First-principles data

compound, space group, case, functional, remark, result, measured
CsAgO, I4/mmm, -0.75% uniaxial strain along [100], PBEsol, -, c lattice constant 6.155 Å; ρ_calc 5.423 g cm⁻³; average distance from each atom to its closest neighbor 2.335 Å; shortest Cs–neighbor distance in the first coordination shell 2.934 Å; longest Cs–X distance (X = first-shell neighbor) 3.085 Å; average Poisson strain 0.219 %, "unstrained CsAgO (I4/mmm): a = 10.243, c = 6.168 Å; unstrained CsAgO (KAgO type, I-4): density = 5.1 g/cm³ (directly measured density)"
HfTiPb2O6, "P4/mmm, No. 123", -, PBE, -, average electron effective mass 0.28 m0, -
ordered Zr0.5Ti0.5N, "R-3m, No. 166", -, r2SCAN, -, ρ_calc 6.413 g cm⁻³; average distance from each atom to its closest neighbor 2.189 Å; unit cell dimension a 3.133 Å; c lattice constant 15.27 Å; minimum distance from Ti to any other atom 2.165 Å, -
Sn2GeSi, P3m1, +0.75% biaxial strain in the (0001) plane, PBEsol, -, mean atomic volume 28.0 Å³/atom, -
Ni9Al2Ge, P4/mmm, +0.75% biaxial strain in the (100) plane, r2SCAN, doubtful, density of states N(E) averaged over approximately E_F ± 0.4 eV 0.594 states/eV per atom; spin polarisation of the electronic states near the Fermi level -45.42 %, -
K2Te, "Fm-3m, No. 225", -, LDA, doubtful, harmonic mean of the directional hole effective masses 7.635 m0, -
BAl3N4, P-43m, at 4 GPa, LDA, -, theoretical minimum direct band gap 3.302 eV, -
α-Ta5Si3, I4/mcm, -, PET-OMat-S (machine-learned potential), -, mean atomic volume 16.0 Å³/atom, volume = 15.44 Å³/atom (diffraction)
InAg2Sb, "I4/mmm, No. 139", at p = 4 GPa, r2SCAN, -, density of states N(E) averaged over approximately E_F ± 0.2 eV 0.297 states/eV per atom; mean Fermi velocity ⟨v_F⟩ 12.06 10⁵ m/s, -
LaHfNO2, Pmma, at 12 GPa, r2SCAN, -, longest O–X distance (X = first-shell neighbor) 2.097 Å; volumetric strain -5.504 %, -
RuMnAl2, P4/mmm, -, SevenNet-0 (machine-learned potential), -, incompressibility 105 GPa, -
ZnS, "P6_3/mmc, No. 194", -, HSE06, -, theoretical energy gap 1.47 eV, ZnS (phase not stated): band gap = 3.8 eV (n-type)
ordered Ge1.25Si0.75C, "Pm, No. 6", -, PBE, -, mean atomic volume 15.1 Å³/atom, -
GeBiSbSe4, "I-4m2, No. 119", -, PBE, doubtful: it includes the strain energy of another functional's geometry, formation energy from the elements -0.15 eV atom⁻¹, -
ZrHf3Ba4O10S2, "P4mm, No. 99", -, HSE06@PBE, -, theoretical energy gap 3.57 eV, -
Sn4Pt, "Ccce, No. 68", "ε_biax = +1.5% in the (001) plane, all other strains zero", rev-vdW-DF2, doubtful, strain energy 4.742 meV atom⁻¹, -
rock-salt CsCl, Fm-3m, +2% uniaxial strain along [110], PBEsol, -, strain energy 0.620 meV atom⁻¹; uniaxial tensile stress (negative in compression) 0.251 GPa, -
cubic PdSe2, -, +4.5% equibiaxial strain in (001), PBE+rVV10L, -, density of states N(E) averaged over approximately E_F ± 0.4 eV 0.552 states/eV per atom, -
Ru2CoPdSi8, R-3m, -, SevenNet-0 (machine-learned potential), -, lowest ω_opt(Γ) (< 0 if imaginary) 29.59 cm⁻¹, -
ordered GaP0.6As0.4, "R3m, No. 160", -1.2% equibiaxial strain in (0001), PBE, -, lattice strain perpendicular to the (0001) planes 0.506 %, -
ilmenite-type SnZnO3, -, -, HSE06, -, theoretical minimum direct band gap 3.057 eV, "band gap = 3.7 eV (powder, optical absorption)"
Sn4Ge3C, Pm, -, PBE, -, formation energy from the elements 0.39 eV atom⁻¹, -
VHgPb3P4, "P-43m, No. 215", at p = 2 GPa, PBEsol, -, theoretical energy gap 0.00 eV, -
Zr5Hf2CN6, "Cm, No. 8", -1.2% equibiaxial strain in (001), PBEsol, -, mean atomic volume 11.6 Å³/atom, -